First-principles data

vdW-DF-C09 gives Al<sub>3</sub>Zr<sub>4</sub>C<sub>6</sub> (P6<sub>3</sub>/mmc, hexagonal) (at 2.5 GPa) a near-Fermi-level density of states (DOS, window half-width ≈ 0.4 eV) of 0.096 states/eV per atom.

PBEsol predicts that ZnHfF6 (Fm-3m) (remark: doubtful) has a hole eff. mass (directional harmonic avg.) of 1.176 m0.

revTPSS predicts that wurtzite cadmium sulfide (-2.4% biaxial strain in the (0001) plane) (remark: without LO-TO splitting) has a maximum zone-center phonon frequency (no LO-TO splitting) of 296 cm^-1. As measured, CdS (F-43m) has a highest zone-centre phonon of 246 cm⁻¹ (film, 4.1 nm, 100 K, in situ resonant Raman).

PBE gives TiSiO<sub>4</sub> (titanium orthosilicate) (F-43m, cubic) a mass per unit volume of 1.853 g cm⁻³, an avg. NN distance r<sub>NN</sub> of 1.662 Å, a lattice constant a of 7.946 Å and a ⟨d⟩ from the Ti site to its 4 NNs of 1.808 Å.